Calculated properties

zircon-type LuPO4, with r2SCAN cell and atomic positions by AFQMC (remark: in a supercell of 12 atoms, carried to the infinite crystal by the RPA) → mean atomic volume 11.6 Å3/atom [expt.: volume 11.40 Å³/atom (diffraction)]
Cu2NiSn (Fm-3m) by r2SCANh → mean atomic volume 13.4 Å3/atom [expt.: volume 13.26 Å³/atom (diffraction)]
A15 V3Ga by LAK → mean atomic volume 14.8 Å3/atom
Ti4O7 (P-1) by PBE0 → mean atomic volume 10.7 Å3/atom [expt.: volume 10.60 Å³/atom (diffraction)]
ZrI3 (Pmmn) by r²SCAN → mean atomic volume 41.8 Å3/atom [expt.: ZrI3 (P63/mcm): volume 37.78 Å³/atom (diffraction)]
B2 FeAl by optB88-vdW → mean atomic volume 11.8 Å3/atom [expt.: volume 12.32 Å³/atom (diffraction)]
monoclinic CsH2PO4 (P21/m) by r²SCAN → mean atomic volume 14.5 Å3/atom [expt.: volume 14.67 Å³/atom (diffraction)]
PbCl2-type ThS2 by r²SCAN → mean atomic volume 22.7 Å3/atom [expt.: volume 22.29 Å³/atom (diffraction)]
Bi6Cu3S10I (Pnma) by PBE+D3 → mean atomic volume 23.2 Å3/atom [expt.: volume 23.98 Å³/atom (296 K, diffraction)]
BaTiSi3O9 (P-6c2) by PBEsol, at 300 K with vibrations, on the crystal relaxed again in that → mean atomic volume 13.5 Å3/atom [expt.: volume 13.31 Å³/atom (diffraction)]
Mo5Ge3 (P63/mcm) by SCAN → mean atomic volume 15.0 Å3/atom
orthorhombic LaFeO3 (Pnma) by PBEsol → mean atomic volume 11.2 Å3/atom [expt.: volume 12.11 Å³/atom (diffraction)]
Na3Li(SO4)2·6H2O (R3c) by B3LYP → mean atomic volume 10.0 Å3/atom
HoAu3 (Pmmn) by SCAN → mean atomic volume 19.0 Å3/atom [expt.: volume 19.13 Å³/atom (diffraction)]
Heusler Co2MnGe by revPBE → mean atomic volume 12.0 Å3/atom
beta-FeSi2 by rVV10 → mean atomic volume 12.7 Å3/atom [expt.: volume 12.54 Å³/atom (diffraction)]
δ-MoN (P63mc) by rev-vdW-DF2 → mean atomic volume 10.0 Å3/atom [expt.: volume 10.01 Å³/atom (diffraction)]
K2Si2O5 (Cc) by vdW-DF-cx → mean atomic volume 15.3 Å3/atom [expt.: volume 15.15 Å³/atom (150 K, diffraction)]
C15 ScIr2 (Fd-3m) by RPBE → mean atomic volume 17.2 Å3/atom [expt.: volume 16.53 Å³/atom (diffraction)]
NaYTe4O10 (P42/nbc) by vdW-DF3-opt2 → mean atomic volume 16.8 Å3/atom [expt.: volume 16.82 Å³/atom (298 K, diffraction)]
demicheleite-(Br) (BiSBr) (Pnma) by OFR2 → mean atomic volume 27.3 Å3/atom [expt.: volume 26.00 Å³/atom (diffraction)]
YCd4O(BO3)3 (Cm) by HSE06 → mean atomic volume 11.9 Å3/atom [expt.: volume 11.94 Å³/atom (293 K, diffraction)]
Cs3As (P63cm) by r2SCAN+rVV10 → mean atomic volume 45.4 Å3/atom [expt.: volume 46.77 Å³/atom (293 K, diffraction)]
Tl2Cu2SnS4 (Ibam) by r2SCANh → mean atomic volume 23.0 Å3/atom [expt.: volume 22.58 Å³/atom (175 K, diffraction)]